Calculated properties

SevenNet-0 (machine-learned potential) predicts that In2AlGaO6 [Cm] (-4.5% (100) biaxial strain) has a volume of 12.0 Å³ per atom. PBEsol predicts that MgZn [Pm-3m] (pressurized to 5 GPa) (remark: without LO-TO splitting) has a highest optical phonon frequency at Γ of 244 cm⁻¹. PW91 predicts that PtCuAl2 [P2/m] (-3% biaxial strain in the (001) plane) has a density of states within about 0.2 eV of the Fermi energy of 0.355 states/eV per atom and a ⟨v_F⟩ of 6.883 10⁵ m/s. LDA gives hafnium silicate (HfSiO4) [Cmmm] an electron effective mass of 0.54 m_e. PBE predicts that Fe5Mn [P-3m1] has an enthalpy of formation of 0.12 eV per atom. vdW-DF-cx gives GaAlNAs [R3m] (remark: doubtful: it includes the strain energy of another functional's geometry) an enthalpy of formation of -0.21 eV per atom. PBE gives W2CSi [R-3m] a volume of 12.9 Å³ per atom. MACE-MPA-0+D3(BJ) (machine-learned potential) predicts that Sb2SeTe2 [R3m] has an elastic tensor component C44 of 26.60 GPa and an isotropic Poisson ratio (VRH) of 0.294. PET-OMat-S (machine-learned potential) predicts that K2Ag2SeTe [P4mm] (-1% biaxial strain in the (001) plane) has an energy difference ΔE with respect to the unstrained lattice of 0.761 meV atom⁻¹ and a ⟨σ_∥⟩ (tension positive) of -0.422 GPa. PBEsol gives CdSn2Se2Te [C2] a density of states within about 0.4 eV of the Fermi energy of 0.158 states/eV per atom. r2SCAN predicts that h-TiAl2 has a volume of 15.7 Å³ per atom. Measurements on it find a volume of 16.09 Å³/atom (diffraction). PBE+D3(BJ) gives Janus SnSSe a bulk modulus of 35 GPa. PBE predicts that RuNi3Si8 [P4/mmm] has a volume of 13.8 Å³ per atom. r2SCAN gives a two-dimensional structure of Sn3S2Se4 (remark: doubtful) an ionization potential of 6.50 eV. RPBE predicts that MoSb [P63/mmc] has a calculated band gap E_g of 0.00 eV. rev-vdW-DF2 gives Mo3ReS4Te4 [Pm] (at 2 GPa) a density of states within about 0.4 eV of the Fermi energy of 0.360 states/eV per atom. PBEsol gives R8 Ge [R-3] a Debye temperature derived from elastic moduli of 328.6 K. In the lab, Ge (phase not stated) shows a Debye temperature of 366 K (1 to 4 K, calorimetric). PET-OMAD-S (machine-learned potential) predicts that HfZr3Si4 [Pmmm] (remark: without LO-TO splitting) has a highest optical phonon frequency at Γ of 346 cm⁻¹. revTPSS predicts that a sheet of CdSeMoO6 (+1% biaxial strain in its plane) has an ionization potential of 8.48 eV. r2SCAN gives RbFeCl3 [P63/mmc] (+2% biaxial strain in the (0001) plane, other dimensions held) (remark: doubtful: the gap is so narrow that the bands may be crossed or inverted) a calculated band gap E_g of 0.14 eV. PET-OMat-S (machine-learned potential) gives TaOS [Pmn21] (at 3 GPa) a volume of 15.3 Å³ per atom. PET-OMat-S (machine-learned potential) predicts that Ta2MoOs [Fm-3m] has a bulk modulus of 257 GPa. PBE gives manganese bromide (MnBr2) [C2/m] a highest spin magnetic moment among all atomic sites of 4.306 μ_B. When MnBr2 (trigonal, P-3m1) is measured, the ordered moment is 5 μB (for Mn, 1.35 K). r2SCAN gives BiNbO4 [Pnna] a total energy with respect to the P-4m2 structure of -278.6 meV atom⁻¹.